WLaN3 (R3c, #161) was studied in an optimally tuned hybrid with spin-orbit coupling, where its calculated E_gap equals 1.7 eV. As measured, it has a band gap of 1.2 eV (powder).